rhombohedral Mg2PdCu3 [R-3m, rhombohedral] by PBEsol -> density of states N(E) averaged over approximately EF ± 0.2 eV 0.304 states/eV per atom
orthorhombic Sc2S2Se [Immm, orthorhombic] by PBEsol -> K0 58 GPa
rhombohedral KHBr2 [R-3m, rhombohedral] by PET-OMat-S+D3(BJ) (machine-learned potential) -> lowest optical-branch frequency at the BZ center (negative for an imaginary mode) 56.00 1/cm
trigonal Cd2Mg4S3Se3 [P3m1, trigonal] by r2SCAN -> volume 25.2 A^3/atom
ZnInPO [Pmc21] by LAK -> computed Eg 0.26 eV
tetragonal VMo7 [P4/mmm, tetragonal] by rVV10 -> computed Eg 0.00 eV
SnTaMoS6 [P3m1] by rev-vdW-DF2 -> density of states N(E) averaged over approximately EF ± 0.2 eV 0.345 states/eV per atom
NbZnGa [P63/mmc] by PET-OMat-S (machine-learned potential) -> G_VRH 62.23 GPa, Young's modulus E in the Hill approximation 161.4 GPa, c11 193.6 GPa, c12 96.65 GPa, c13 104.0 GPa, c33 195.8 GPa
monoclinic In5Ga3Te8 [Pm, monoclinic], +1.5% biaxial strain in the (001) plane by LDA (remark: doubtful) -> ΔE vs. the undeformed cell 3.665 meV/atom
Mg6ZnGa2 [P-62m] by SevenNet-l3i5 (machine-learned potential) -> lowest optical-branch frequency at the BZ center (negative for an imaginary mode) 56.69 1/cm
trigonal SrAg2Te2 [P-3m1, trigonal] by PBEsol -> ΔHf -0.71 eV/atom
monoclinic Cs2CdPH [P21/m, monoclinic] by PET-OMat-S (machine-learned potential) -> volume 34.4 A^3/atom
trigonal Ba2CaS3 [P-3m1, trigonal] by HSE06 -> computed Eg 3.07 eV
Sc5Pt4Zn [P4/mmm] by r2SCAN -> ΔHf -1.15 eV/atom
trigonal MgHfF6 [P-31c, trigonal] by HSE06+BSE -> median of the energy distribution of optical transitions 13.16 eV
orthorhombic BaCd2Al [Cmcm, orthorhombic] by r2SCAN (remark: doubtful: it includes the strain energy of another functional's geometry) -> ΔHf -0.24 eV/atom
rhombohedral La3Ir7Pd2 [R-3m, rhombohedral] by r2SCAN -> unit-cell parameter a 5.361 angstrom, cell length c 26.78 angstrom, density ρ 14.76 g/cm3, average distance from each atom to its closest neighbor 2.783 angstrom
cubic CaF2 [Fm-3m, cubic], +1% uniaxial strain along [111] by WC -> computed Eg 7.16 eV [lab value: unstrained CaF2 (Fm-3m): band gap 12.0 eV]
orthorhombic Ge2Si2C [Imm2, orthorhombic] by r2SCAN -> density of states N(E) averaged over approximately EF ± 0.2 eV 0.070 states/eV per atom
Fe4Ni5 [I4/m] by PBEsol -> unit-cell parameter a 8.658 angstrom, cell length c 2.603 angstrom, density ρ 8.797 g/cm3, average distance from each atom to its closest neighbor 2.424 angstrom, shortest bond length from Ni to its first coordination sphere 2.419 angstrom, longest Ni bond length in the first coordination shell 2.883 angstrom
Sr2AgSn [P21/m] by PBEsol -> ΔHf -0.49 eV/atom
hexagonal MnB2 [P6/mmm, hexagonal], -1.2% uniaxial strain along [0001] by PBEsol+DMFT -> maximum long-time d-shell magnetic moment in the paramagnetic phase 1.494 Bohr magnetons, max. instantaneous d moment 2.291 Bohr magnetons
YGeTaO6 [P-31c] by r2SCAN -> c33 205.0 GPa, c44 82.28 GPa, polycrystalline Poisson's ratio ν (Hill average) 0.300, polycrystalline longitudinal elastic wave velocity vl 6.482 km s⁻¹, aggregate shear-wave velocity VS 3.466 km s⁻¹, Debye temperature from elastic constants 500.9 K
monoclinic BaHfSb2O8 [C2/m, monoclinic] by HSE06 -> density ρ 5.427 g/cm3, average distance from each atom to its closest neighbor 1.951 angstrom, unit-cell parameter a 8.877 angstrom, unit-cell edge length b 5.925 angstrom, cell length c 8.002 angstrom, lattice parameter β (conventional cell) 92.11 °